Calculated properties

Task: estimate the MACE-MPA-0 (machine-learned potential) result for orthorhombic FePZr (space group Pnma).
Answer: atomic volume 13.9 A^3/atom

Q: What does PBEsol give for rhombohedral Cr2Mn3Ti3 (space group R-3m)?
A: The atomic volume is 12.2 A^3/atom.

Task: estimate the r²SCAN+rVV10 result for hexagonal Pd2Si.
Answer: atomic volume 14.0 A^3/atom
In experiments on it, the volume is 13.94 Å³/atom (diffraction).

Task: estimate the PBEsol result for Mn2FeAs (space group F-43m).
Answer: atomic volume 11.2 A^3/atom

Task: estimate the r2SCAN result for tetragonal Al3Ni2Rh (space group P4/mmm).
Answer: atomic volume 12.3 A^3/atom

Q: What does PET-OMat-S (machine-learned potential) give for triclinic B4Co7RhZn4 (space group P1)?
A: The atomic volume is 10.4 A^3/atom.

Task: estimate the PBEsol result for orthorhombic Ag6LiZn7 (space group Amm2) (remark: doubtful: it relaxed to a cell whose proportions differ from the given one's by over 8%).
Answer: atomic volume 14.9 A^3/atom

Q: What does PBEsol give for cubic FeIrMn2 (space group Fm-3m)?
A: The atomic volume is 12.1 A^3/atom.

Task: estimate the r2SCAN result for hexagonal AgAlZr (space group P-6m2).
Answer: atomic volume 18.6 A^3/atom

Q: What does r²SCAN+rVV10 give for tetragonal Hf3InZn2 (space group P4/mmm)?
A: The atomic volume is 18.7 A^3/atom.

Task: estimate the r2SCAN result for tetragonal AsNi2PPdRh (space group P4mm).
Answer: atomic volume 12.9 A^3/atom

Q: What does WC give for rhombohedral CaHgI2 (space group R-3m) (remark: doubtful: it relaxed to a cell whose proportions differ from the given one's by over 8%)?
A: The atomic volume is 37.2 A^3/atom.